{"compound": "TaSbO5", "space_group": "No. 107", "method": "HSE06@PBE", "calculated band gap [eV]": 3.74}
{"compound": "wurtzite MgTe", "system": "-0.75% biaxial strain in the (0001) plane", "method": "GW (G0W0@PBE)", "calculated smallest direct gap [eV]": 3.577, "experimental value": "unstrained MgTe (β, wurtzite, P63mc): band gap 3.49 eV (direct)"}
{"compound": "Pb11Bi", "space_group": "No. 25", "method": "optB88-vdW", "volume [Å³/atom]": 33.6}
{"compound": "ZrSi5N8", "space_group": "No. 6", "method": "PBEsol", "density [g/cm³]": 3.553, "mean distance to the nearest neighbour [Å]": 1.753, "lattice constant a [Å]": 7.775, "lattice constant b [Å]": 2.987, "lattice constant c [Å]": 7.822, "β of the conventional cell [°]": 117.8}
{"compound": "In3SbS3", "space_group": "No. 161", "method": "HSE06@PBE", "calculated band gap [eV]": 1.43}
{"compound": "MgZnO2", "space_group": "No. 156", "system": "-2.4% uniaxial strain along [11-20]", "method": "GW (G0W0@PBE)", "calculated smallest direct gap [eV]": 3.217, "experimental value": "MgZnO2 (alloy, P63mc): band gap 4.5 eV (film)"}
{"compound": "Y2AsPSe8", "space_group": "No. 119", "method": "vdW-DF-cx", "volume [Å³/atom]": 28.6}
{"compound": "GaHF2", "space_group": "P4/mmm", "system": "on the lattice of ScHF2", "method": "PBE0", "calculated smallest direct gap [eV]": 2.137}